DFT results

At the WC level, NbSiC₂ (P3m1, no. 156) shows a density of states within about 0.4 eV of the Fermi energy of 0.367 states/eV per atom.
According to SCAN, BaSrZrGeO₆ (F4̄3m, no. 216) (keeping the BaSrZrSnO₆ lattice) has a calculated VBM–CBM gap of 3.56 eV.
At the r2SCAN+rVV10 level, ZnSiO₃ ilmenite (remark: doubtful: it includes the strain energy of another functional's geometry) shows a total-energy difference E − E_C2/m of -93.88 meV atom⁻¹.
According to GGA-PBEsol, PtGeSSe (P4mm) has an average volume per atom of 17.7 A^3/atom.
When Ca2VN3 (C2/c) is measured, the volume is 14.09 Å³/atom (293 K, diffraction). At the GGA-PBEsol level, calcium vanadium nitride (Ca₂VN₃) (C2/c, no. 15) shows an average volume per atom of 13.7 A^3/atom.
According to GGA-PBEsol, lanthanum aluminum phosphide (LaAlP₂) (P3m1, no. 156) (remark: doubtful) has a mean clamped-ion dielectric constant of 11.38 and a zero-frequency electronic refractive index (directional average) of 3.373.
At the GGA-PBEsol level, HfCoCuAl (Pmm2) shows a density of states within about 0.2 eV of the Fermi energy of 0.677 states/eV per atom and a Fermi-surface average of vF of 3.746 10⁵ m/s.
At the r2SCAN meta-GGA level, strontium tungsten molybdenum oxide (Sr₂WMoO₆) (Fm3̄m, no. 225) shows an average volume per atom of 12.8 A^3/atom.
At the PET-MAD-S 1.6 (machine-learned potential) level, YPd2Si2 (I4/mmm) shows a min. optical phonon freq. at Γ (imag. as negative) of 106.1 1/cm.
According to PBE+U, Ba4MnOs2O12 (R3m) has a heat of formation of -2.40 eV per atom.
At the GGA-PBE level, Al₆P₂As₃Sb (Cm, no. 8) (+0.8% [001] uniaxial strain) shows an average volume per atom of 23.7 A^3/atom.
According to GGA-PBEsol, vanadium cobalt boride (VCoB₂) (I4̄m2, no. 119) has a calculated VBM–CBM gap of 0.00 eV.
According to PET-OMat-S (machine-learned potential), titanium nitride (TiN) (external pressure of 12 GPa) (remark: without LO-TO splitting) has an ω_max(Γ) of 534 1/cm.
At the GGA-PBEsol level, intermetallic NiCu₃Al₄ (Pmmm, no. 47) (+2.4% [100] uniaxial strain) shows a uniaxial stress (tension positive) of 1.139 GPa.
At the PW91 level, TiTaGe₂Si₂ (F222, no. 22) shows an average volume per atom of 15.4 A^3/atom.
At the GGA-PBEsol level, Al₅N₄As (I4̄, no. 82) shows a density of 3.602 g cm⁻³, a mean nearest-neighbor separation of 1.957 angstrom, a length of lattice vector a of 7.234 angstrom, a c lattice constant of 4.684 angstrom and an average N-site bond length (4 nearest neighbors) of 1.932 angstrom.
At the GGA-PBEsol level, Cs₂Ge₂Cl₃Br₃ (Cm, no. 8) (external pressure of 1 GPa) shows a calculated VBM–CBM gap of 0.45 eV.
According to PBE+U, gadolinium rhodium gallium carbide (Gd₂Rh₁₅Ga₂C₃) (R3̄m, no. 166) has a maximum local spin moment of 6.880 μ_B.
Experimentally, Th2N2Te (I4/mmm) has a volume of 21.81 Å³/atom (diffraction). At the GGA-PBEsol level, Th₂N₂Te (I4/mmm, no. 139) shows an average volume per atom of 21.3 A^3/atom.
According to GGA-PBEsol, copper selenide (Cu₃Se₂) (P4̄2₁m, no. 113) (biaxially strained by +2.25% in the (001) plane, cell otherwise fixed) has a mean nearest-neighbor separation of 2.455 angstrom, a shortest Se–X distance (X in the first shell) of 2.435 angstrom and a first-shell Se bond distance (max.) of 2.536 angstrom.
At the GGA-PBE level, Zr₂SSe₃ (P3m1, no. 156) (keeping the Mo₂SSe₃ lattice) shows a calculated VBM–CBM gap of 0.00 eV.
At the PET-OMat-S (machine-learned potential) level, sodium tantalum niobium oxide (Na₂TaNbO₆) (R3, no. 146) shows an average volume per atom of 13.4 A^3/atom.
At the PET-OMat-S (machine-learned potential) level, yttrium scandium indium nitride (YScInN₃) (Cm, no. 8) shows a bulk modulus B0 of 160 GPa.
At the r2SCAN meta-GGA level, a sheet of molybdenum tungsten selenide (MoWSe₄) shows an ionization potential of 5.39 eV.